compound & space group & case & functional & remark & calculated energy band gap [eV] & experiment \\
\hline
MgHg2S2Se & No. 156 & (11-20) surface, 6.4 Å thin film & HSE06@PBE & - & 2.1 & - \\
Ti3InO6 & No. 146 & - & HSE & - & 0.0 & - \\
MgHg2Te3 & I-4m2 & - & r²SCAN & doubtful & 0.5 & - \\
Ba2YNbO6 & Fm-3m & (110) surface, 5.9 Å film & HSE06@PBE & - & 3.7 & bulk Ba2YNbO6 (Fm-3m): band gap 3.8 eV (powder, diffuse reflectance) \\
Cu3Sb & - & (100) film, about 9 Å thick, with Ag for the outermost Cu & DFT-LDA & - & 0.0 & - \\
In2Te5 & Cmc21 & sheet, 1 layer & GGA-PBEsol & - & 1.0 & - \\
Al4AsP3 & P-43m & - & HSE06@PBE & - & 2.0 & - \\
zinc-blende HgSe & F-43m & (110) surface, 13.1 Å film & GGA-PBEsol & - & 0.2 & bulk HgSe (F-43m): band gap 0.0 eV (zero-gap material) \\